{"formula": "Ra2Ba4O", "sg": "C222", "xc": "DFT (PBEsol)", "cell volume per atom [A^3/atom]": 55}
{"formula": "Na3BO3", "sg": "P-62m", "xc": "DFT (r2SCAN)", "cell volume per atom [A^3/atom]": 11, "experiment": "Na3BO3 (P21/c): volume = 12.18 Å³/atom (diffraction)"}
{"formula": "HfTe3", "sg": "P21/m", "xc": "r2SCAN+rVV10", "cell volume per atom [A^3/atom]": 29}
{"formula": "LaRu2SiP", "sg": "I4mm", "xc": "optB86b-vdW", "cell volume per atom [A^3/atom]": 17}
{"formula": "LiAlTe2", "sg": "Ibam", "xc": "r2SCAN+rVV10", "cell volume per atom [A^3/atom]": 29}
{"formula": "CuInSn2P4", "sg": "I-4", "xc": "DFT (r2SCAN)", "cell volume per atom [A^3/atom]": 23}
{"formula": "CsHg2Bi2", "sg": "I4/mmm", "xc": "DFT (r2SCAN)", "cell volume per atom [A^3/atom]": 36}
{"formula": "KAgAl2Cl8", "sg": "I-4", "xc": "r2SCAN+rVV10", "cell volume per atom [A^3/atom]": 25}
{"formula": "LaIrS6", "sg": "R-3", "xc": "DFT (PBEsol)", "cell volume per atom [A^3/atom]": 19}
{"formula": "Nd4TaNb3O16", "sg": "P2", "xc": "DFT (r2SCAN)", "cell volume per atom [A^3/atom]": 13}
{"formula": "Ba6Ge", "sg": "P-31m", "xc": "DFT (r2SCAN)", "cell volume per atom [A^3/atom]": 62}
{"formula": "CdInPS", "sg": "Pmn21", "xc": "hybrid DFT (HSE06)", "cell volume per atom [A^3/atom]": 26}
{"formula": "In2S3", "sg": "Pm", "xc": "hybrid DFT (HSE06)", "cell volume per atom [A^3/atom]": 33, "experiment": "In2S3 (R-3c): volume = 21.83 Å³/atom (diffraction)"}
{"formula": "TlLa2CuTe4", "sg": "Cmcm", "xc": "r2SCAN+rVV10", "cell volume per atom [A^3/atom]": 34}
{"formula": "Li5Sn", "sg": "P6/mmm", "xc": "DFT (r2SCAN)", "cell volume per atom [A^3/atom]": 18}
{"formula": "ZnSiAs2", "sg": "Pna2_1", "xc": "hybrid DFT (HSE06)", "cell volume per atom [A^3/atom]": 22}